First-principles data

MgCdS2 (Cm), (010) slab, 8.1 Å film / DFT-LDA (remark: doubtful: it includes the strain energy of another functional's geometry) / specific surface energy: 0.69 J m⁻²
Ba2GaAsP (Pmmn), (100) surface, 6.4 Å film / r2SCAN meta-GGA / E_vac − EF: 3.16 eV
CrIr2Rh (I4/mmm), (100) surface, 3.8 Å film / r2SCAN meta-GGA (remark: doubtful) / magnetization M: 0.06 μ_B/atom
KNaLi4Ag2I8 (Cm) / PET-MAD-S 1.6 (machine-learned potential) / volume: 37.0 Å³/atom
CdSbO2Cl (P2_1/m), (010) slab, 12.0 Å film / r2SCAN meta-GGA / ionisation energy: 6.10 eV
Sc4ZrAg5 (P4/mmm) / PET-OMat-S (machine-learned potential) / ΔEf: -0.22 eV atom⁻¹
L12 TiRh3 / r2SCAN meta-GGA / DOS within ~0.4 eV of EF: 0.839 states/eV per atom
Ga5Al3As4Sb4 (Cm), neutral As vacancy (site 2 of 4), 32-atom cell, from the pure elements / SG4 (remark: doubtful: it includes the strain energy of another functional's geometry) / defect formation enthalpy ΔHf: 2.79 eV
CoPt2O6 (P-31m), (10-11) slab, 12.0 Å film / HSE06 hybrid DFT / maximum local spin moment: 3.101 μ_B
Sc3BiTe2, (001) film, about 12 Å thick (on the ordered crystal's own axes), with Se for the outermost Te / HSE06 hybrid DFT / E_vac − EF: 3.01 eV
Pt4S6TeSe (Cm) / r²SCAN+D3(BJ) / volumetric mass density: 8.263 g/cm3 / average nearest-neighbour interatomic distance: 2.417 angstrom / a: 10.40 angstrom / length of lattice vector b: 7.250 angstrom / c: 8.142 angstrom / interaxial angle β in the conventional cell: 129.5 deg
AgC4N3 (silver tricyanomethanide) (Ima2), germanium substituting for nitrogen (site 1 of 2), 1 in 12 / DD-RSH-CAM (remark: doubtful) / calculated widest band gap in the vicinity of the Fermi level: 2.119 eV
TaNbWRu (F-43m), (110) slab, 9.0 Å film / r2SCAN meta-GGA / E_vac − EF: 4.62 eV
Y5PtTe4 (I4/mmm), (110) slab, 11.9 Å film / PET-OMat-S (machine-learned potential) / specific surface energy: 0.42 J m⁻²
Mg3BeC4N8 (I222) / GGA-PBEsol / volumetric mass density: 1.985 g/cm3 / average nearest-neighbour interatomic distance: 1.417 angstrom / a: 4.656 angstrom / length of lattice vector b: 9.193 angstrom / c: 9.461 angstrom / average distance from Be to its 4 nearest neighbors: 1.727 angstrom
CrTi2Ge2 (P4/mbm) / r²SCAN+SOC / DOS within ~0.4 eV of EF: 0.508 states/eV per atom
Sr2CrTaO6 (I4/m), indium substituting for strontium, 1 in 8 / PBEsol+DMFT (remark: not the ground state) / largest long-lived d-shell local moment in the paramagnetic state: 2.890 μ_B / max. d-shell μ_inst: 3.042 μ_B
NaMgSb (P4/nmm) / r2SCAN meta-GGA / a: 4.641 angstrom / c: 7.630 angstrom / volumetric mass density: 3.417 g/cm3 / average nearest-neighbour interatomic distance: 2.989 angstrom / minimum interatomic distance: 2.890 angstrom; vs measured: a = 4.653 Å
ZrV3Ni8Ga4 (Pm-3m) / PET-OMat-S (machine-learned potential) / ΔEf: -0.34 eV atom⁻¹
Ca2Au3Sn2 (C2/m) / WC / DOS within ~0.4 eV of EF: 0.318 states/eV per atom
Ni5AuCo2 (I4/mmm) / GGA-PBEsol / volume: 11.3 Å³/atom
Rh2Pd (I4/mmm) / r²SCAN+SOC / DOS within ~0.2 eV of EF: 1.706 states/eV per atom / mean Fermi speed: 3.325 10⁵ m/s
MgY2GeO6 (R-3) / GGA-PBEsol / B0: 137 GPa
Ti2TaSiGe5 (C2) / OFR2 / DOS within ~0.4 eV of EF: 0.340 states/eV per atom
InGaTe3 (C2), (100) slab, 6.4 Å film / HISS+SOC / electron affinity χ: 4.65 eV
ZnBiInS4 (Imma), neutral zinc-site vacancy, 28-atom cell / RS-DDH (remark: doubtful: the moment doesn't fit the electron count, so bands are partly filled on this k-mesh) / calculated widest band gap in the vicinity of the Fermi level: 0.974 eV / calculated highest occupied to lowest unoccupied eigenvalue gap: 0.000 eV / total spin moment ms of the cell: 1 μ_B / maximum local spin moment: 0.064 μ_B
Sr2PdZnAl6 (R-3), lead substituting for aluminum, 1 in 24 / GGA-PBEsol / substitution energy E_sub: 0.81 eV
Y2MnS4 (I41/amd), In substituting for Y, 1 in 8 / DFT-LDA / total spin moment ms of the cell: 20 μ_B / maximum local spin moment: 4.667 μ_B
InAlSe2 (Cc), (010) slab, 8.7 Å film / DFT-LDA / ionisation energy: 5.35 eV
Hf2CrB6 (P6/mmm), (10-10) surface, 13.8 Å film / r2SCAN meta-GGA / DOS within ~0.2 eV of EF: 0.295 states/eV per atom / spin polarization around the Fermi energy: 16.12 % / maximum local spin moment: 2.410 μ_B
WMo2Al8 (C2/m) / r²SCAN+SOC / DOS within ~0.4 eV of EF: 0.168 states/eV per atom
P4Se3S3 (P2_1) / r²SCAN+D3(BJ) / volume: 23.9 Å³/atom